Simulation summary

Q: What does DFT (PBE) give for Hf2VO6 (P-3m1)?
A: The D(E) averaged from about 0.2 eV below to about 0.2 eV above EF is 0.325 states/eV per atom, the spin polarization P close to the Fermi level is 100 % and the highest spin moment of any atom is 1.061 μ_B.

Task: estimate the PBEsol+U result for Pb2FeNbO6 (Pmm2) (magnetic ordering: ferromagnetic).
Answer: net spin moment 0.49 μB/atom

Q: What does DFT (r2SCAN) give for MnAs (P63/mmc) (started as P63/mmc)?
A: The net spin moment is 1.84 μB/atom.
In experiments on it, the saturation moment per atom is 1.7 μB (NiAs type, extrapolated to 0 K, magnetization).

Q: What does DFT (PBE) give for orthorhombic tridymite (SiO2) (C2221) ([100] axis strained uniaxially by -2.4%)?
A: The lattice parameter along the a axis is 4.927 angstrom, the lattice parameter b is 8.935 angstrom, the cell length c is 8.312 angstrom, the density is 2.181 g/cm^3, the mean distance to the closest neighbouring atom is 1.621 angstrom and the minimum first-shell coordination distance d_min of Si is 1.616 angstrom.
Experiment gives SiO2 (C2221) a = 5.034, b = 8.755, c = 8.212 Å (diffraction, on the paper's own axes). Experiment gives unstrained SiO2 (α-tridymite, C2221) a density of 2.26 g/cm³.

Q: What does r2SCAN+D3(BJ) give for CdSnO2 (P4mm) (at 3 gigapascals) (remark: without LO-TO splitting)?
A: The highest-frequency Γ mode without LO–TO splitting is 506 cm⁻¹.

Q: What does DFT (PBE) give for YCoAl4 (Cmcm)?
A: The cell volume per atom is 17.2 A^3/atom.

Task: estimate the MS2 result for K2BiAsSnS6 (P3).
Answer: calculated band-gap energy 1.51 eV

Task: estimate the PBE+rVV10L result for HfNbN2 (Pmmn) (remark: doubtful: it includes the strain energy of another functional's geometry).
Answer: ΔEf -1.47 eV atom⁻¹